Within EAM (force field), an ordered W0.25Mo0.75(110) slab [Cmme, #67] (3.9 Å film) is found to have a γ_surf of 2.68 J/m².
The (0001) surface of Ni3Sn [P63/mmc] (8.5 Å film) was studied in optB88-vdW (remark: doubtful), where its density of states N(E) averaged over approximately E_F ± 0.2 eV equals 0.962 states/eV per atom.
Ga2AlN3 [Imm2] was studied in DFT (r2SCAN), where its lattice constant a equals 3.151 angstrom, its b-axis lattice constant equals 9.452 angstrom and its unit-cell parameter c equals 4.451 angstrom.
Within SevenNet-l3i5+D3(BJ) (machine-learned potential), Bi4Sb4SeSTe10 [P1, #1] is found to have an average volume per atom of 31.5 Å3/atom.
Within DFT (PBEsol), a N(O) center (next to 4 Y) in Y3ScO6 [P3m1, #156] (1 in 18) is found to have a calculated largest energy gap near the Fermi level of 2.795 eV and a calculated electronic gap between occupied and empty levels of 0.209 eV.
Li2MnO2 [P-3m1, #164] was studied in rigid-ion Morse (force field), where its average volume per atom equals 9.3 Å3/atom. Experimentally, Li2MnO2 (P-3m1) has a volume of 9.38 Å³/atom (diffraction).
A sheet of SnGe2S3Se3 [P31m] (2 layers) was studied in PBE+D3(BJ) (remark: doubtful), where its EA equals 5.35 eV.
A Se(S) (q = 0) center in ordered CdSe0.75S0.25 [Pm-3m, #221] (32-atom cell) was studied in RPBE+D3, where its density of states N(E) averaged over approximately E_F ± 0.4 eV equals 0.128 states/eV per atom.
α-NaAlO2 [R-3m, #166] was studied in PBEsol+D3(BJ), where its calculated minimum direct band gap equals 4.944 eV.
Within HSE06@PBE, an ultrathin sheet of γ-InSe [R3m, #160] (1 layer) is found to have a calculated bandgap of 2.31 eV. In the lab, InSe (rhombohedral gamma, R3m) shows a band gap of 1.34 eV (few layers, 12 nm, photoluminescence).
α-GeSe was studied in rev-vdW-DF2, where its formation energy from the elements equals -0.25 eV atom⁻¹. Measurements on GeSe (Pnma) find a formation enthalpy of -50.3 kJ/mol (298.15 K, fluorine combustion calorimetry).
an ordered Sc0.5In0.5N(110) slab [P4/mmm, #123] (9.1 Å film) was studied in hybrid DFT (HSE06), where its calculated bandgap equals 0.96 eV.
Within DFT-LDA, an ordered NiGe0.5Si0.5(010) slab [Pmc21, #26] (11.3 Å film) is found to have a density of states N(E) averaged over approximately E_F ± 0.2 eV of 0.486 states/eV per atom.
an ordered GeSe0.5Te0.5(010) slab [Cm, #8] (6.1 Å film) was studied in DFT (PBEsol), where its valence band maximum below the vacuum level equals 4.79 eV.
In6Se3TeS2 [Cm, #8] was studied in PET-OMat-S+D3(BJ) (machine-learned potential), where its Voigt–Reuss–Hill shear modulus equals 14.16 GPa, its E_VRH equals 36.00 GPa, its highest phonon frequency at q = 0 for the cell used in the calculation equals 275.6 cm⁻¹ and its mixing energy relative to In2SeS and In2SeTe in the R3m structure equals -3.899 meV atom⁻¹.
A Ga(Sn) center in Sn2CSi [P-4m2, #115] (1 in 16) was studied in DFT (r2SCAN), where its density of states N(E) averaged over approximately E_F ± 0.4 eV equals 0.187 states/eV per atom.
Within PET-MAD-S 1.6+D3(BJ) (machine-learned potential), InGa2AlSb4 [P3m1, #156] is found to have a lowest ω_opt(Γ) (< 0 if imaginary) of 32.12 cm⁻¹.
The (10-10) surface of AgLiCl2 [R-3m] (5.4 Å film) was studied in DFT (PBEsol), where its γ_surf equals 0.21 J/m².
A (110) film of ScNbGa2 (about 8 Å thick, with Ti for the outermost Nb) was studied in optB88-vdW, where its WF equals 3.87 eV.
Within DFT (PBE), a C(N) center (site 1 of 2) in beta-Si3N4 [P63/m, #176] (1 in 16) is found to have a net μ_spin per cell of 0.999 μB and a largest local spin magnetic moment μ_spin of 0.359 μB.
A K(Ba) center in BaPtP [P213, #198] (25% K) was studied in DFT (PBEsol) (remark: doubtful: the average over energy may be far from the value at the Fermi level itself, and can even change the other way), where its density of states N(E) averaged over approximately E_F ± 0.4 eV equals 0.382 states/eV per atom.
A W(Si) (q = 0) center (next to 4 Ge, 4 Mo, 1 Si and 1 W) in WMoGeSi3 [P4mm, #99] (24-atom cell, from the pure elements) was studied in DFT-LDA, where its E_form equals 3.73 eV.
Within DFT (r2SCAN), a S(Te) (q = 0) center in SnMgSTe [R3m, #160] (28-atom cell) is found to have a calculated largest energy gap near the Fermi level of 0.457 eV and a calculated electronic gap between occupied and empty levels of 0.457 eV.
YLuN2 [P4/mmm, #123] was studied in WC, where its calculated bandgap equals 0.00 eV.